Calculated properties

* titanium tin niobium selenide (TiSnNbSe6) (space group Cm): PBE+D3(BJ) ΔH_f -0.73 eV atom⁻¹
* potassium cadmium antimonide (KCdSb) (space group P4/nmm), -1% equibiaxial strain in (001): DFT (PBEsol) a-axis length 4.728 Å, c-axis lattice parameter 8.257 Å, theoretical density 4.917 g cm⁻³, avg. NN distance r_NN 3.131 Å, minimum distance from Sb to its nearest neighbors 2.941 Å, distance from Sb to its farthest first-shell neighbor 2.941 Å; vs observed: unstrained KCdSb (tetragonal, P4/nmm): a = 4.778, c = 8.277 Å (powder XRD)
* AgCuBr2 (space group R3m), +2.25% uniaxial strain along [0001], other dimensions held: revPBE theoretical min. direct gap 0.671 eV
* Cd5SeTe4 (space group I4/mmm), under an applied pressure of 3 GPa: DFT-LDA near-Fermi-level density of states (DOS, window half-width ≈ 0.2 eV) 0.417 states/eV per atom
* Mn-Fe-Ni compound MnFe2Ni (space group P4mm): MEAM (force field) bulk modulus B 165 GPa
* tantalum niobium nitride (TaNbN2) (space group Pmmn): DFT (PBE) near-Fermi-level density of states (DOS, window half-width ≈ 0.2 eV) 0.429 states/eV per atom
* MgZnNI (space group R3m), under an applied pressure of 16 GPa: PBE+D3(BJ) volume 14.3 Å³ per atom
* thallium bismuth selenide (TlBiSe2) (space group R-3m): HSE06 hybrid DFT theoretical min. direct gap 0.612 eV
* palladium sulfide (PdS2) (space group Pbca): DFT (PBEsol) near-Fermi-level density of states (DOS, window half-width ≈ 0.4 eV) 0.240 states/eV per atom
* scandium indium gallium oxide (ScInGa2O6) (space group R3): DFT-LDA ΔH_f -2.55 eV atom⁻¹
* Pt-Co-Ni compound PtCoNi6 (space group R-3m): DFT (PBEsol) volume 11.2 Å³ per atom
* Na2AlBC2 (space group P-6m2), under an applied pressure of 6 GPa: LAK volume 11.6 Å³ per atom